Simulation summary

compound & space group & case & theory & remark & result & lab value \\
\hline
PtMg$_3$O$_5$ & C2/m & - & r2SCAN meta-GGA & - & formation energy -2.19 eV/atom & - \\
SnLa$_2$S & R-3m & - & DFT (PBE) & - & crystal density 5.84 g/cm3; decomposition energy ΔE$_d$ (compound minus competing phases) 105 meV atom⁻¹; cohesive energy 5.06 eV/atom; DOS at the Fermi level 0.60 per eV per atom & - \\
Gd2MgPd2 & P4/mbm & - & r2SCAN meta-GGA & - & magnetic moment 0.00 Bohr magnetons per atom & - \\
IrFeO$_3$ & R3c & - & r2SCAN meta-GGA & - & crystal density 9.35 g/cm3; decomposition energy ΔE$_d$ (compound minus competing phases) 145 meV atom⁻¹; cohesive energy 5.19 eV/atom & - \\
Au$_3$Mn$_4$CaO$_{12}$ & Im-3 & - & r2SCAN+U & - & crystal density 8.12 g/cm3; decomposition energy ΔE$_d$ (compound minus competing phases) 37 meV atom⁻¹; DOS at the Fermi level 0.12 per eV per atom & - \\
cadmium thiogallate (CdGa$_2$S$_4$) & - & - & HSE06 hybrid DFT & - & calculated E$_g$^dir 3.25 eV & smallest direct gap = 3.25 eV (thiogallate, 300 K, forbidden transition, optical) \\
TiCaBaO$_4$ & C2/m & - & DFT (PBE) & - & volume per atom 16.2 Å3/atom & - \\
BaTl$_4$Rb$_4$O$_5$ & I4/m & - & r2SCAN+rVV10 & the magnetic order is undecided & magnetic moment 0.00 Bohr magnetons per atom & - \\
TlSr$_2$Rb & Fm-3m & - & r2SCAN meta-GGA & - & formation energy -0.12 eV/atom & - \\
ordered Cs$_{0.75}$Li$_{0.25}$Pb & R3m & - & r2SCAN meta-GGA & - & volume per atom 53.5 Å3/atom & - \\
V$_2$MnO$_5$ & P1 & - & r2SCAN+U & - & formation energy -2.38 eV/atom & - \\
Os$_2$CaLi$_2$O$_7$ & I4/mmm & - & r2SCAN linear response, Monte Carlo & - & Néel temperature from linear-response theory 529 K & - \\
SnRb$_2$Te$_5$ & I4/mcm & - & HSE06 hybrid DFT & - & calculated electronic band gap 1.20 eV & - \\
LiMnCrF6 & P42nm & - & r2SCAN+U & - & maximum on-site magnetic moment 4.24 Bohr magnetons; saturation magnetization 0.00 T; energy by which FM order is favored over the best competing order -1 meV per magnetic atom & LiMnCrF6 (phase not stated): saturation moment per atom = 0.456 μB (4.2 K) \\
Na₆CoO₄ & P6₃mc & - & r2SCAN meta-GGA & - & maximum on-site magnetic moment 2.33 Bohr magnetons; saturation magnetization 0.00 T; energy by which FM order is favored over the best competing order -2 meV per magnetic atom & - \\
Be$_2$EuCaO$_4$ & I-4 & - & r2SCAN meta-GGA & - & volume per atom 10.7 Å3/atom & - \\
Zr$_5$Mg$_2$O$_{12}$ & P-1 & - & DFT (PBE) & - & volume per atom 12.0 Å3/atom & - \\
RaLi$_2$Te$_2$ & I4/mmm & - & DFT (PBE) & - & crystal density 5.50 g/cm3; cohesive energy 3.16 eV/atom & - \\
CoLaKO$_3$ & P4/mmm & - & r2SCAN+U & - & crystal density 5.37 g/cm3; decomposition energy ΔE$_d$ (compound minus competing phases) 117 meV atom⁻¹; DOS at the Fermi level 0.02 per eV per atom & - \\
GeHCl$_3$ & Pnma & start: r²SCAN & GW (G₀W₀@r2SCAN) & - & calculated electronic band gap 8.19 eV & - \\
ZnNi(CN)2 & P3m1 & - & r2SCAN meta-GGA & - & formation energy 0.30 eV/atom & - \\
Fe$_2$Sr$_8$P$_2$S$_7$ & C2/m & - & r2SCAN+rVV10 & - & calculated electronic band gap 0.00 eV & - \\
ZrNiLi$_2$O$_4$ & I-4m2 & - & r2SCAN meta-GGA & - & compression modulus 141 GPa & - \\
silicon diphosphide & Pmc2$_1$ & - & r2SCAN+rVV10 & - & calculated E$_g$^dir 1.62 eV & SiP2 (orthorhombic layered, Pnma): smallest direct gap = 2.26 eV (polarisation-resolved reflectance contrast) \\
AgKCs$_2$Cl$_6$ & Fm-3m & - & HSE06 hybrid DFT & - & calculated E$_g$^dir 1.58 eV & - \\
CuAc$_2$TlSe$_4$ & Cmcm & - & r2SCAN+rVV10 & - & volume per atom 30.5 Å3/atom & - \\
Cu$_2$Na$_3$SbO$_6$ & C2/m & - & r2SCAN meta-GGA & - & formation energy -1.46 eV/atom & - \\
Li$_3$MgO$_5$P & Pna2$_1$ & - & DD-r2SCANH & - & calculated electronic band gap 8.82 eV & - \\
La4As3 & I-43d & - & r2SCAN meta-GGA & - & crystal density 6.60 g/cm3; decomposition energy ΔE$_d$ (compound minus competing phases) 40 meV atom⁻¹; cohesive energy 5.01 eV/atom; DOS at the Fermi level 1.10 per eV per atom & - \\
RbLi5Se3 & P-3m1 & - & r2SCAN meta-GGA & - & crystal density 2.98 g/cm3; decomposition energy ΔE$_d$ (compound minus competing phases) 92 meV atom⁻¹; cohesive energy 3.12 eV/atom & - \\
OsSbO$_4$ & C2/c & - & r2SCAN meta-GGA & - & maximum on-site magnetic moment 0.98 Bohr magnetons; saturation magnetization 0.00 T; energy by which FM order is favored over the best competing order -123.2 meV per magnetic atom & - \\
BaCrTeO6 & Cc & - & r2SCAN+U & - & calculated E$_g$^dir 1.19 eV & - \\